Computed values

[r2SCAN+rVV10] tetragonal BaPtSi3 [I4mm], neutral missing Si atom (v_Si) (5-fold site), calculated in a cell of 25 atoms: D(E) averaged from about 0.4 eV below to about 0.4 eV above EF = 0.312 states/eV per atom
[PBEsol] trigonal Pt7Cu2 [P-31m], neutral B at an interstitial site (B_i), calculated in a cell of 27 atoms: D(E) averaged from about 0.4 eV below to about 0.4 eV above EF = 0.938 states/eV per atom
[r2SCAN] Ca2RhN2 [I4/mmm]: D(E) averaged from about 0.4 eV below to about 0.4 eV above EF = 0.655 states/eV per atom
[HSE06] NbVW [Imma], neutral W vacancy, 36-atom cell: D(E) averaged from about 0.4 eV below to about 0.4 eV above EF = 0.448 states/eV per atom
[r2SCAN] tetragonal RhAg3Zn4 [P4/mmm], neutral Zn-on-Ag antisite defect (Zn_Ag) (14-fold site), calculated in a cell of 32 atoms: D(E) averaged from about 0.4 eV below to about 0.4 eV above EF = 0.251 states/eV per atom
[r2SCAN] tetragonal ordered Zr2.5Ti0.5Si2 [P4/m]: D(E) averaged from about 0.4 eV below to about 0.4 eV above EF = 0.737 states/eV per atom, mixing enthalpy with respect to P4/mbm Ti3Si2 and P4/mbm Zr3Si2 = 2.418 meV/atom
[r2SCAN+rVV10] monoclinic Ge3BiGaTe6 [Cm], neutral Cu at an interstitial site (Cu_i), calculated in a cell of 33 atoms: D(E) averaged from about 0.4 eV below to about 0.4 eV above EF = 0.295 states/eV per atom
[HSEsol] HfWSi [Pnma], Ni substituting for Si, 1 in 8: D(E) averaged from about 0.4 eV below to about 0.4 eV above EF = 0.255 states/eV per atom
[PBEsol] orthorhombic ordered MgPd5Al1.5Ga0.5 [Amm2]: D(E) averaged from about 0.4 eV below to about 0.4 eV above EF = 0.348 states/eV per atom, mixing enthalpy with respect to I4/mmm MgPd5Al2 and I4/mmm MgPd5Ga2 = -0.692 meV/atom
[r2SCAN-L] rock-salt InP [Fm-3m], Hf substituting for In, 25% Hf: D(E) averaged from about 0.4 eV below to about 0.4 eV above EF = 0.233 states/eV per atom
[r2SCAN] La2PdCu3Al4 [C222]: D(E) averaged from about 0.4 eV below to about 0.4 eV above EF = 0.614 states/eV per atom
[PBEsol] PtIn6 [P4/mmm], neutral In vacancy (site 1 of 3), 28-atom cell: D(E) averaged from about 0.4 eV below to about 0.4 eV above EF = 0.457 states/eV per atom
[PBEsol] monoclinic Zr6SiGe5 [C2]: D(E) averaged from about 0.4 eV below to about 0.4 eV above EF = 0.361 states/eV per atom, mixing enthalpy with respect to Cmcm ZrSi and Cmcm ZrGe = 3.349 meV/atom
[HSE06] La2Ni3IrGe4 [P4mm], neutral Ge-on-Ni antisite (5-fold site), 30-atom cell: D(E) averaged from about 0.4 eV below to about 0.4 eV above EF = 0.443 states/eV per atom
[HSE06] Sc3RuGa3Ge2 [P31m], W substituting for Sc, 1 in 9: D(E) averaged from about 0.4 eV below to about 0.4 eV above EF = 0.204 states/eV per atom
[BEEF-vdW] monoclinic IrNiSe4 [C2/m], substitutional Cl impurity at the Se site (Cl_Se) (next to 2 Ir and 1 Ni), substituted fraction x = 1/24: D(E) averaged from about 0.4 eV below to about 0.4 eV above EF = 0.504 states/eV per atom
[LDA] orthorhombic ScFeCo2Sb2 [Pmn2_1]: D(E) averaged from about 0.4 eV below to about 0.4 eV above EF = 0.550 states/eV per atom, spin polarisation in the vicinity of the Fermi level = 30.52 %, maximum site-projected spin moment = 2.534 μB
[HSE06] δ′-Ti2N [I41/amd], Nb substituting for Ti, 1 in 20: D(E) averaged from about 0.4 eV below to about 0.4 eV above EF = 0.316 states/eV per atom
[LDA] cubic Mn3Ge [Pm-3n]: D(E) averaged from about 0.4 eV below to about 0.4 eV above EF = 1.528 states/eV per atom, spin polarisation in the vicinity of the Fermi level = 19.79 %, maximum site-projected spin moment = 0.489 μB [observed: Mn3Ge (P63/mmc): ordered moment 2.2 μB (for Mn, give or take 0.1, at 10 K, by polarised neutron diffraction, on a single crystal)]
[r2SCAN-L] monoclinic ordered In0.5Ga0.5P0.75Sb0.25 [Cm]: D(E) averaged from about 0.4 eV below to about 0.4 eV above EF = 0.033 states/eV per atom
[r2SCAN+SOC] Hf3ZrNb2N6 [P-6m2], neutral N vacancy (next to 3 Hf and 3 Nb), 48-atom cell: D(E) averaged from about 0.4 eV below to about 0.4 eV above EF = 0.334 states/eV per atom
[r2SCAN] Ba2Rh [P-3m1], neutral H interstitial, 27-atom cell: D(E) averaged from about 0.4 eV below to about 0.4 eV above EF = 0.605 states/eV per atom
[vdW-DF2] orthorhombic Ag7Zn2Ga2 [Imm2]: D(E) averaged from about 0.4 eV below to about 0.4 eV above EF = 0.260 states/eV per atom
[BLYP] monoclinic LuSi [P2_1/m]: D(E) averaged from about 0.4 eV below to about 0.4 eV above EF = 0.489 states/eV per atom
[vdW-DF-cx] cubic SrCu3O4 [Pm-3n], substitutional Sb impurity at the Cu site (Sb_Cu), substituted fraction x = 1/12: D(E) averaged from about 0.4 eV below to about 0.4 eV above EF = 0.416 states/eV per atom
[OFR2] tetragonal Y4SiSe3 [I4/mmm], neutral missing Se atom (v_Se) (site 2 of 2), calculated in a cell of 32 atoms: D(E) averaged from about 0.4 eV below to about 0.4 eV above EF = 0.379 states/eV per atom
[HSE06] orthorhombic La3Pd [Cmcm], neutral Pd-on-La antisite defect (Pd_La) (15-fold site), calculated in a cell of 24 atoms: D(E) averaged from about 0.4 eV below to about 0.4 eV above EF = 1.055 states/eV per atom
[LDA] monoclinic Hf3TaS2TeSe5 [Pm]: D(E) averaged from about 0.4 eV below to about 0.4 eV above EF = 0.345 states/eV per atom
[HSE12s] monoclinic Hf3PTe3 [P2_1/m]: D(E) averaged from about 0.4 eV below to about 0.4 eV above EF = 0.298 states/eV per atom
[SOGGA] monoclinic ordered GaAs0.5Sb0.5 [P2_1]: D(E) averaged from about 0.4 eV below to about 0.4 eV above EF = 0.391 states/eV per atom
[HISS] monoclinic Sr3Au2Sn2 [C2/m], neutral Au-on-Sn antisite defect (Au_Sn), calculated in a cell of 28 atoms: D(E) averaged from about 0.4 eV below to about 0.4 eV above EF = 0.366 states/eV per atom
[r2SCAN+SOC] monoclinic Hf6ZrCN6 [Cm]: D(E) averaged from about 0.4 eV below to about 0.4 eV above EF = 0.266 states/eV per atom